Calculated properties

## monoclinic intermetallic Mn4NiBi3 (space group P2/m)
r²SCAN results
volume: 22.8 Å³/atom

## hexagonal zirconium zinc antimonide Zr5ZnSb3 (space group P6_3/mcm)
r²SCAN results
volume: 21.0 Å³/atom

## pyrite-type PtSb2 (space group Pa-3)
r2SCAN+rVV10 results
volume: 22.6 Å³/atom
measured: volume = 22.28 Å³/atom (diffraction)

## tetragonal intermetallic NbZn2Al (space group P4_2/mmc)
r²SCAN results
volume: 15.1 Å³/atom

## tetragonal ordered In0.5Al0.5P (space group I-42d)
r²SCAN results
volume: 22.9 Å³/atom

## monoclinic Ba4CeMn3P8O32 (space group C2/m)
r2SCAN+U results
volume: 13.8 Å³/atom

## La2GeTe (space group R-3m)
r²SCAN results
volume: 33.0 Å³/atom

## orthorhombic hafnium silicide Hf2Si3 (space group Pmma)
r²SCAN results
volume: 17.7 Å³/atom

## tetragonal gadolinium uranium oxide GdUO4 (space group I4_1/amd)
r²SCAN results
volume: 12.9 Å³/atom

## cubic iridium palladium silicide IrPdSi (space group F-43m)
r²SCAN results
volume: 14.8 Å³/atom

## orthorhombic intermetallic La12TiPd12Sn11 (space group Amm2)
r²SCAN results
volume: 24.0 Å³/atom

## HfV2 (space group P63/mmc)
r²SCAN results
volume: 16.7 Å³/atom
measured: HfV2 (Fd-3m): volume = 16.97 Å³/atom (diffraction)

## orthorhombic cesium copper selenide CsCuSe2 (space group Cmcm)
r2SCAN+rVV10 results
volume: 36.1 Å³/atom

## hexagonal cesium protactinium oxide CsPaO3 (space group P6_3/mmc)
r²SCAN results
volume: 18.9 Å³/atom

## tetragonal cesium iridium arsenide CsIr2As2 (space group I4/mmm)
r2SCAN+rVV10 results
volume: 23.5 Å³/atom

## monoclinic gallium oxide GaO (space group C2/m), no spin
r²SCAN results
volume: 13.5 Å³/atom

## tetragonal dysprosium scandium gallium oxide Dy3Sc2Ga3O12 (space group I4_1/acd)
r²SCAN results
volume: 12.1 Å³/atom

## cubic intermetallic Rh3PtIn4 (space group Im-3m)
r2SCAN+rVV10 results
volume: 16.6 Å³/atom

## rhombohedral Ti8Cu2Se16I (space group R3m)
r2SCAN+rVV10 results
volume: 25.3 Å³/atom

## ThPtSi (space group I41md)
r²SCAN results
volume: 21.4 Å³/atom

## monoclinic thallium copper protactinium fluoride Tl11CuPa4F32 (space group Cm)
PBE0 results
volume: 19.9 Å³/atom

## trigonal lanthanum hafnium nitride La2HfN3 (space group P-3m1)
r²SCAN results
volume: 15.6 Å³/atom

## orthorhombic Ni2Sr2GeP (space group Aem2)
r²SCAN results
volume: 21.6 Å³/atom

## cubic hafnium ruthenium silicide HfRu8Si7 (space group Pm-3m)
revTPSS results
volume: 12.8 Å³/atom